Calculated properties

KCo2In9 intermetallic in P6/mmm, hexagonal | DFT-PBEsol | lattice constant a: 8.703 Å | cell parameter along the c axis: 4.173 Å | D_calc: 7.221 g/cc | average nearest-neighbor distance ⟨d_NN⟩: 2.763 Å; vs observed: a = 8.791, c = 4.236 Å (293 K, diffraction)
cubic perovskite CaTiO3 | PBEsol+U (remark: doubtful) | harmonic average of the effective mass of holes over crystal directions: 1.132 m0
NbTi3O8 (niobium titanium oxide) in C2/m, monoclinic, (100)-plane biaxial strain: -1.2% | DFT-PBEsol | strain energy per atom: 2.971 meV/atom | mean in-plane normal stress in the tension-positive convention: -3.502 GPa
Cs3K3MnO4 (cesium potassium manganese oxide) in P63mc, hexagonal | PBE+U | E_form: -1.4 eV/atom